First-principles data

Al$_{6}$VZr (P4/mmm), sheared by +2.25% between the [110] and [001] axes / DFT (PBEsol) / net magnetic moment 0.20 μB/atom
Ge2BC2 (I4/mmm) / DFT (PBEsol) / volume 11.9 Å³/atom
HfNiGe (F-43m) / DFT (PBE) / lowest optical phonon at the zone centre (negative if imaginary) 189.5 cm⁻¹
3C-germanium carbide / SCAN / calculated smallest direct gap 3.665 eV
thortveitite-type dimanganese diphosphate, (100) in-plane biaxial strain of -1% / DFT-LDA / largest spin moment on one atom 4.361 μB / energy relative to the unstrained cell 1.597 meV/atom / mean in-plane stress, positive in tension -2.112 GPa
RhCuAl4 (P4/mmm) / DFT (PBE) / volume 16.8 Å³/atom
V$_{2}$Ti$_{3}$CN$_{4}$ (R3m), at 3 GPa / DFT (PBEsol) / density of states within about 0.2 eV of the Fermi level 0.481 states/eV per atom
wurtzite gallium(III) antimonide (P6$_{3}$mc), -1.2% uniaxial strain parallel to [11$\bar{2}$0] / PBE+D3 / volume 29.4 Å³/atom
Ge$_{3}$N$_{2}$ (R3m) / PET-MAD-S 1.6 (machine-learned potential) / volume 14.0 Å³/atom
Sr2CoWS6 (Fm-3m), at 8 GPa / AM05 / net magnetic moment 0.08 μB/atom
Sr2NbRuO6 (I4/m) / DFT (PBE) / net magnetic moment 0.10 μB/atom
In$_{17}$Ru$_{4}$Gd$_{2}$ (I$\bar{4}$2m) / PBE+U / lattice constant a 10.30 Å / lattice constant c 10.59 Å
AlNaTe$_{2}$ (I4/mcm), +1.5% uniaxial strain parallel to [100] / PET-OMAD-S (machine-learned potential) / energy relative to the unstrained cell 0.126 meV/atom / uniaxial stress, positive in tension 0.111 GPa
rocksalt indium mononitride (Fm$\bar{3}$m) / r2SCAN meta-GGA / volume 12.6 Å³/atom; vs observed: InN (P63mc): volume 15.39 Å³/atom (diffraction)
NbTa$_{2}$P$_{3}$ (Ima2) / WC / volume 17.6 Å³/atom
orthorhombic Na₂CoGeO₄ (Pmn2₁), (100) in-plane biaxial strain of +1% / DFT (PBEsol) / longest distance from Ge to its first shell of neighbours 1.795 Å / strain normal to the (100) plane -0.634 %